DFT results

In the lab, unstrained CuInO2 (R-3m) shows a volume of 13.60 Å³/atom (diffraction).
Task: estimate the DFT (LDA) result for delafossite copper indium oxide (-0.5% axial strain in the [1-100] direction).
Answer: average volume per atom 13 Å3/atom

Task: estimate the PET-OMat-S (machine-learned potential) result for monoclinic CdSe₂Te₃Zn₄ (No. 12) (P = 1.5 GPa).
Answer: average volume per atom 23 Å3/atom

Task: estimate the DFT-r2SCAN result for orthorhombic AlOZr₃ (No. 63) (+1% (001) biaxial strain).
Answer: average volume per atom 17 Å3/atom

Task: estimate the DFT (LDA) result for cubic carbon disulfide (No. 205) (P = 2 GPa).
Answer: average volume per atom 20 Å3/atom

Task: estimate the PBE0 result for RbCuGeF6 (P312).
Answer: average volume per atom 17 Å3/atom

Task: estimate the DFT-PBEsol result for tetragonal Co₂PtW (No. 119) (FM spin arrangement).
Answer: average volume per atom 13 Å3/atom

Q: What does SevenNet-0+D3(BJ) (machine-learned potential) give for monoclinic C₇H₄Br₂S (No. 11) (remark: doubtful: it relaxed to a cell whose proportions differ from the given one's by over 8%)?
A: The average volume per atom is 14 Å3/atom.

Q: What does r²SCAN+rVV10 give for Ti2CoNiSi2 (R3m) (+1% biaxial strain in the (0001) plane)?
A: The average volume per atom is 15 Å3/atom.